Calculated properties

SiC2As4 in Pn-3m
functional: DFT (PBEsol)
computed band gap: 0.00 eV

SnPb4Te5 in R-3m, (0001) plane strained biaxially by -3%, remaining dimensions unchanged
functional: DFT (r2SCAN)
remark: without LO-TO splitting
highest Γ-point phonon frequency: 139 cm-1

Ba2CuAu in P63/mmc, +1.5% uniaxial strain along [1-100], other dimensions held
functional: hybrid DFT (HSE06)
density of electronic states g(E) within roughly 0.2 eV on either side of the Fermi level: 0.500 states/eV per atom
E_strain: 1.168 meV per atom
σ (uniaxial, tension positive): 0.647 GPa

Al6GaCuLa2 in P4mm
functional: LAK
cell volume per atom: 20.6 Å³/atom

Hg3SSe2 in C2/c
functional: DFT (PBEsol)
remark: doubtful
one-third of the trace of the high-frequency dielectric tensor: 10.76
polarization-averaged long-wavelength refractive index: 3.281

α-V2O5 in Pmmn, -1.5% biaxial strain in the (100) plane
functional: hybrid DFT (HSE06)
computed direct band gap: 3.675 eV
observed: unstrained V2O5 (Pmmn): smallest direct gap = 2.3 eV (powder, diffuse reflectance)

Al2Sc4CN in P-3m1, in the Sc4Ga2CN lattice
functional: LDA (VWN)
computed band gap: 0.00 eV

CoIrV in P6_3/mmc, (0001) plane strained biaxially by +1.5%, remaining dimensions unchanged
functional: DFT (PBEsol)
density of electronic states g(E) within roughly 0.2 eV on either side of the Fermi level: 0.725 states/eV per atom
E_strain: 12.42 meV per atom
⟨σ∥⟩ (tension positive): 10.45 GPa

AlVTa in Imma
functional: DFT (PBEsol)
density of electronic states g(E) within roughly 0.4 eV on either side of the Fermi level: 0.829 states/eV per atom

B5P3NSb in R3m
functional: GFN1-xTB (tight binding)
density of electronic states g(E) within roughly 0.2 eV on either side of the Fermi level: 0.068 states/eV per atom

ordered W0.375Mo0.625 in C2
functional: PET-OMAD-S (machine-learned potential)
GH: 103.3 GPa
polycrystalline Young's modulus (Hill): 275.2 GPa
isotropic Poisson ratio (VRH): 0.333
polycrystalline P-wave velocity: 5.455 km/s
polycrystalline transverse sound velocity: 2.732 km/s
Debye temperature derived from elastic moduli: 366.2 K

Ba2CaV2O8 in R-3m
functional: hybrid DFT (HSE06)
D_calc: 4.612 g/cm3
average nearest-neighbor distance ⟨dNN⟩: 1.876 angstrom
cell length a: 5.732 angstrom
c: 20.67 angstrom
mean bond length between the Ca site and its 6 nearest neighbours: 2.570 angstrom

ordered AlAs0.8Sb0.2 in I-4, uniaxial strain ∥ [001]: +1.6%, transverse dimensions constant
functional: DD-RSH-CAM
computed direct band gap: 2.344 eV

Zn2Hg2SeS3 in C2
functional: hybrid DFT (HSE06)
computed band gap: 1.41 eV

InCdPS in R3m, uniaxial strain ∥ [0001]: +1.2%
functional: DFT (r2SCAN)
cell volume per atom: 25.8 Å³/atom

Zn4Hg2Se3Te3 in P3m1
functional: OFR2
formation energy from the elements: -0.43 eV/atom

Sc2MgB6 in P6/mmm
functional: hybrid DFT (HSE06)
lowest optical phonon frequency at Γ (imaginary shown as negative): 270.1 cm-1

AlRhRu in Cmcm
functional: hybrid DFT (HSE06)
remark: without LO-TO splitting
highest Γ-point phonon frequency: 358 cm-1

Cu2SiS3 in Cmc2_1, under biaxial strain of -1% in the (001) plane
functional: hybrid DFT (HSE06)
cell volume per atom: 17.6 Å³/atom

RuMo2 in P4/mmm
functional: HSE12
density of electronic states g(E) within roughly 0.2 eV on either side of the Fermi level: 0.756 states/eV per atom

TiWSi4 in P4/nmm
functional: HSE03
density of electronic states g(E) within roughly 0.4 eV on either side of the Fermi level: 0.295 states/eV per atom

1T-VSe2 in P-3m1, -2% uniaxial strain along [0001]
functional: MGGAC
density of electronic states g(E) within roughly 0.2 eV on either side of the Fermi level: 0.522 states/eV per atom
avg. Fermi velocity vF: 2.042 10⁵ m/s
spin polarisation near the Fermi level: 84.32 %
largest single-site spin moment (m_max): 1.374 μB

AuLiP2 in C2/m
functional: DFT (PBEsol)
lowest optical phonon frequency at Γ (imaginary shown as negative): 95.96 cm-1

InAl2Co6Hf3 in Immm
functional: MACE-MPA-0 (machine-learned potential)
GH: 87.83 GPa
polycrystalline Young's modulus (Hill): 226.2 GPa
highest phonon frequency at q = 0 for the cell used in the calculation: 299.5 cm-1
formation energy referenced to the Fm-3m phases of HfCo2Al and HfCo2In: 9.858 meV per atom
isotropic Poisson ratio (VRH): 0.288
polycrystalline P-wave velocity: 5.318 km/s

RbSiH2 in C2, under biaxial strain of -1% in the (100) plane
functional: DFT (PBEsol)
cell volume per atom: 22.9 Å³/atom

Fe2ErSi2 in I4/mmm, under biaxial strain of +2% in the (001) plane
functional: rev-vdW-DF2+U
spin polarisation near the Fermi level: -47.08 %
largest single-site spin moment (m_max): 2.350 μB

NbTaHf2C4 in Cmmm
functional: DFT (PBEsol)
density of electronic states g(E) within roughly 0.2 eV on either side of the Fermi level: 0.281 states/eV per atom
GH: 215.3 GPa
polycrystalline Young's modulus (Hill): 517.8 GPa
isotropic Poisson ratio (VRH): 0.203
polycrystalline P-wave velocity: 6.875 km/s
polycrystalline transverse sound velocity: 4.198 km/s

Ba2LiNTe in P4/mmm
functional: PET-OMAD-S (machine-learned potential)
K0: 40 GPa

Ga3In2P3As2 in R3m
functional: PET-OMAD-S (machine-learned potential)
lowest optical phonon frequency at Γ (imaginary shown as negative): 35.82 cm-1
average lattice thermal conductivity at room temperature: 15.43 W m⁻¹ K⁻¹
phonon thermal conductivity perpendicular to the c-axis at room temperature: 18.22 W m⁻¹ K⁻¹
c-axis lattice thermal conductivity at room temperature: 9.835 W m⁻¹ K⁻¹
isotropic average of the lattice thermal conductivity tensor at room temperature in the absence of isotopic disorder: 15.61 W m⁻¹ K⁻¹

Zn2CaP2 in P-3m1, uniaxial strain ∥ [11-20]: +4.5%
functional: DFT (r2SCAN)
lowest optical phonon frequency at Γ (imaginary shown as negative): 88.51 cm-1
average lattice thermal conductivity at room temperature: 5.237 W m⁻¹ K⁻¹
phonon thermal conductivity perpendicular to the c-axis at room temperature: 5.676 W m⁻¹ K⁻¹
c-axis lattice thermal conductivity at room temperature: 4.359 W m⁻¹ K⁻¹
isotropic average of the lattice thermal conductivity tensor at room temperature in the absence of isotopic disorder: 5.375 W m⁻¹ K⁻¹
observed: unstrained Zn2CaP2 (P-3m1): thermal conductivity = 3.3 W/(m K) (295 K, experimental lattice thermal conductivity)

Cd2GeSe4 in I-4
functional: DFT (r2SCAN)
remark: without LO-TO splitting
highest Γ-point phonon frequency: 280 cm-1

rock-salt zinc monoxide, uniaxial strain ∥ [111]: -0.5%
functional: vdW-DF-cx
E_strain: 0.220 meV per atom
σ (uniaxial, tension positive): -1.403 GPa